Calculated properties

When hexagonal ThNi₅ [P6/mmm] is calculated with r²SCAN, the magnetization M is 0.22 μB/atom.
When Fe2CoNi [Pmmm] is calculated with GGA-PBE, the magnetization M is 1.78 μB/atom.
When tetragonal Nb₂VO₆ [P4₂/mnm] is calculated with PBE+U, the magnetization M is 0.00 μB/atom.
When rhombohedral Mn₂Ir₄HgGe [R-3m] is calculated with DFT-LDA, the magnetization M is 1.01 μB/atom.
We ran r²SCAN on B2 MnZn [Pm-3m] (-3.6% biaxial strain in the (001) plane) and found that its magnetization M is 0.00 μB/atom.
When double perovskite Ba₂LaIrO₆ [R-3] (+1.2% biaxial strain in the (0001) plane) is calculated with GGA-PBE, the magnetization M is 0.20 μB/atom.
We ran DFT-LDA on orthorhombic iron vanadate (FeVO₄) [Cmmm] and found that its magnetization M is 0.24 μB/atom.
We ran DFT-LDA on rhombohedral NiPt [R-3m] (+2.4% uniaxial strain along [0001], other dimensions held) and found that its magnetization M is 0.46 μB/atom. In experiments on unstrained Ni0.5Pt0.5 (alloy, Fm-3m), the saturation moment per atom is 0.22 μB (average moment per atom).
When MnCoPt [P3m1] is calculated with r²SCAN, the magnetization M is 2.08 μB/atom.
When tetragonal Pb₂CoN₂ [I4/mmm] is calculated with RPBE (remark: not the ground state), the magnetization M is 0.45 μB/atom.
We ran DFT-LDA on cubic La₂VMnS₆ [Fm-3m] (remark: not the ground state) and found that its magnetization M is 0.52 μB/atom.
We ran GGA-PBE on tetragonal CePdGa₆ [P4/mmm] and found that its magnetization M is 0.08 μB/atom. Experimentally, it has a saturation moment per atom of 0.1375 μB (layered tetragonal, single crystal, in a saturating field, 2 K, SQUID magnetization).
When a sheet of Zr2WVSe8 is calculated with DFT-LDA, the magnetization M is 0.08 μB/atom.
We ran PBE+U on orthorhombic Eu₁₂Rh₅Sb [Immm] and found that its magnetization M is 4.86 μB/atom.
We ran DFT-LDA on tetragonal CoAgAl₂ [P4/mmm] (-1.2% biaxial strain in the (001) plane) and found that its magnetization M is 0.00 μB/atom.
When MgCoAu [Amm2] (at 5 GPa) is calculated with GGA-PBE, the magnetization M is 0.47 μB/atom.
We ran GGA-PBE on W2TiVO8 [Immm] (-1.2% biaxial strain in the (001) plane) (remark: not the ground state) and found that its magnetization M is 0.19 μB/atom.
We ran PBE+U on triclinic Na₈Li₆Fe₂O₉ [P1] and found that its magnetization M is 0.32 μB/atom.
When D022 Ni₃Cr is calculated with PW91 (remark: not the ground state), the magnetization M is 0.31 μB/atom.
When LiCuCrF6 [P42nm] is calculated with PBE+U, the magnetization M is 0.22 μB/atom.
We ran r²SCAN on CsCl-type cobalt monosilicide and found that its magnetization M is 0.46 μB/atom.
When tetragonal bismuth chromite (BiCrO₃) [P4mm] (at 6 GPa) is calculated with DFT-LDA, the magnetization M is 0.59 μB/atom. Measurements on BiCrO3 (C2/c) at ambient pressure find a saturation moment per atom of 0.01 μB (in a saturating field, approximate weak net moment of antiferromagnet, below 120 K).
We ran GGA-PBEsol on orthorhombic Co₃Ag [Imm2] (+1.5% shear strain between [001] and [010]) and found that its magnetization M is 1.22 μB/atom.
When monoclinic TiMo₂NbO₈ [C2/m] is calculated with BLYP (remark: not the ground state), the magnetization M is 0.17 μB/atom.
We ran GGA-PBEsol on hexagonal CoNi₄Pd₅ [P-6m2] (remark: doubtful) and found that its magnetization M is 0.62 μB/atom.
When monoclinic Sr₄Cr₆TeO₁₆ [C2] is calculated with PBE+U, the magnetization M is 0.00 μB/atom.
We ran GGA-PBEsol on tetragonal WCo₃PtNi₃ [P-4m2] (+2% uniaxial strain along [110]) and found that its magnetization M is 0.40 μB/atom.
When orthorhombic SrPbRu₂O₆ [Imm2] is calculated with r²SCAN, the magnetization M is 0.40 μB/atom.
When orthorhombic Fe₃Ni₄Hg [Pmmm] (+1.6% biaxial strain in the (001) plane, other dimensions held) is calculated with vdW-DF-cx, the magnetization M is 1.31 μB/atom.
When trigonal NiZn₅O₆ [P3m1] (-2% biaxial strain in the (0001) plane) is calculated with GGA-PBEsol, the magnetization M is 0.17 μB/atom.
When FePdB2 [I-4m2] (on the lattice of FeNiB2) is calculated with GGA-PBE, the magnetization M is 0.17 μB/atom.
We ran vdW-DF-cx on orthorhombic RuIr₂NbO₈ [Cmm2] (-1.6% uniaxial strain along [001]) and found that its magnetization M is 0.00 μB/atom.